According to PBEsol, Sn3Si5 (R3m) (at 2 GPa) has a density of states within about 0.2 eV of the Fermi level of 0.040 states/eV per atom. At the SevenNet-0 (machine-learned potential) level, FePtNi2 (P4/mmm) shows a lowest optical phonon at the zone centre (negative if imaginary) of 53.48 cm⁻¹. In the lab, BN (P63/mmc) at ambient pressure shows a volume of 9.04 Å³/atom (diffraction). At the GFN1-xTB (tight binding) level, h-BN (at 2 GPa) shows a volume of 8.4 Å³ per atom. At the r2SCAN level, orthorhombic MoAl5 (Amm2, no. 38) shows a density of states within about 0.2 eV of the Fermi level of 0.422 states/eV per atom, a Drude plasma energy (mean over directions) of 5.760 eV and a resistivity times mean free path, ρλ (mean over directions) of 11.56 10⁻¹⁶ Ω m². At the HSE06 level, rhombohedral ordered GeS0.4Se0.4Te0.2 (R3m, no. 160) shows a computed band gap of 0.58 eV. According to HSE06, orthorhombic ordered W0.25Mo0.75 (Immm, no. 71) (remark: without LO-TO splitting) has a top optical phonon of 280 cm⁻¹. At the r2SCAN level, rhombohedral Ta2GaC (R3m, no. 160) shows a computed band gap of 0.00 eV. At the SG4 level, LaIr5Al2 (I4/mmm) shows a lowest optical phonon at the zone centre (negative if imaginary) of 81.24 cm⁻¹. At the HSE06 level, rhombohedral In2B5P3As4 (R3m, no. 160) shows a density of states within about 0.4 eV of the Fermi level of 0.089 states/eV per atom. At the RPA@r²SCAN level, tetragonal Ca3AlN3 (P4/mmm, no. 123) shows an energy of formation of -0.85 eV per atom. According to PBEsol, tetragonal YPt2Li (I4/mmm, no. 139) has a resistivity times mean free path, ρλ (mean over directions) of 12.31 10⁻¹⁶ Ω m², a resistivity times mean free path, ρλ (in the basal plane) of 11.71 10⁻¹⁶ Ω m², a resistivity times mean free path, ρλ (along c) of 13.71 10⁻¹⁶ Ω m², a Poisson's ratio (Hill average) of 0.372, a longitudinal speed of sound in a polycrystal of 3.636 km/s and a transverse speed of sound in a polycrystal of 1.643 km/s. At the r2SCAN level, rhombohedral YPdGa2 (R-3m, no. 166) shows a resistivity at 300 K of 28.6 μΩ cm. According to MACE-MPA-0 (machine-learned potential), hexagonal Ti3Ir2Ga3 (P-62m, no. 189) (remark: without LO-TO splitting) has a top optical phonon of 244 cm⁻¹. According to GLLB-SC, trigonal ordered Mg0.25Hg0.25Zn0.5Se (P3m1, no. 156) has a hole mass (harmonic mean over directions) of 0.315 m_e. According to mBEEF, tetragonal TiCoAl2 (P4/mmm, no. 123) has a net moment of 0.43 μB per atom. According to PET-OMAD-S (machine-learned potential), BeAu2SiSe4 (I-42m) has a bulk modulus of 71 GPa. According to PBEsol, KHS (R3m) has a computed smallest direct gap of 3.200 eV. According to PBEsol, SnGe5 (Imm2) (+3% biaxial strain in the (010) plane) has a density of states within about 0.2 eV of the Fermi level of 0.066 states/eV per atom, an energy relative to the unstrained cell of 17.55 meV/atom and a mean in-plane stress, positive in tension of 3.569 GPa. According to LAK, monoclinic Sr2CN2BrI (Cm, no. 8) has a volume of 26.2 Å³ per atom. At the PET-MAD-S 1.6 (machine-learned potential) level, HfTa2Mo3C6 (P4/mmm) shows a lowest optical phonon at the zone centre (negative if imaginary) of -78.19 cm⁻¹. According to TASK, triclinic ordered NI0.5Br0.5Cl (P-1, no. 2) has a computed band gap of 2.11 eV. According to LDA, monoclinic Hf2HgI2Br2 (C2/m, no. 12) has a hole mass (harmonic mean over directions) of 0.792 m_e. At the r2SCAN level, orthorhombic ordered Hf0.5Zr0.5O2 (Cmmm, no. 65) (at 6 GPa) shows a lattice constant a of 6.773 Å, a lattice constant b of 6.787 Å, a lattice constant c of 3.216 Å, a density of 7.497 g/cm³, a mean distance to the nearest neighbour of 2.066 Å and a shortest distance from Hf to its first shell of neighbours of 2.054 Å. At the rev-vdW-DF2 level, α-WCl6 shows a lowest optical phonon at the zone centre (negative if imaginary) of 77.20 cm⁻¹.